We ran DFT-PBE on β-NbRu and found that its V/N is 16 A^3/atom. In experiments on NbRu (Pm-3m), the volume is 16.14 Å³/atom (diffraction).
When As3 B2 Sc1 (No. 36) (at 16 GPa) is calculated with MACE-MPA-0 (machine-learned potential), the V/N is 15 A^3/atom.
We ran rVV10 on Mo1 Te4 W1 (No. 51) (-1% uniaxial strain along [001]) and found that its V/N is 26 A^3/atom.
When Al1 Ga2 N3 (No. 156) is calculated with PET-MAD-S 1.6 (machine-learned potential), the V/N is 11 A^3/atom.
We ran GFN1-xTB (tight binding) on Al1 As4 B3 (No. 25) (remark: doubtful: it relaxed to a cell whose proportions differ from the given one's by over 8%) and found that its V/N is 18 A^3/atom.
When GaAl5PAs5 (P3m1) (-2.25% biaxial strain in the (0001) plane) is calculated with DFT-PBE, the V/N is 18 A^3/atom.
We ran revPBE on molybdenum monoarsenide (No. 109) (+1% biaxial strain in the (001) plane) and found that its V/N is 17 A^3/atom.
We ran MACE-MPA-0 (machine-learned potential) on cadmium metasilicate (No. 155) and found that its V/N is 10 A^3/atom. As measured, CdSiO3 (P21/c) has a volume of 12.62 Å³/atom (293 K, diffraction).